PBE run on Ta3GeO8 (space group I-42m) finished: ΔHf = -2.29 eV per atom
LDA run on chromium silicon telluride (CrSiTe3) (space group R-3) finished: theoretical largest gap near EF = 0.267 eV, theoretical E_gap (HOMO-LUMO) = 0.267 eV; vs experiment: band gap 0.4 eV (layered rhombohedral R-3, single crystal, 300 K, UV-visible absorption)
r2SCAN run on Co2Si (space group Pnma) finished: mean density of states in a window of roughly ±0.4 eV centred on EF = 0.661 states/eV per atom, DOS spin polarization near EF = -30.48 %, maximum site-projected spin moment = 1.045 μ_B
PBE run on ordered NbW0.5Mo0.5 (space group Pmm2) finished: mean density of states in a window of roughly ±0.4 eV centred on EF = 0.675 states/eV per atom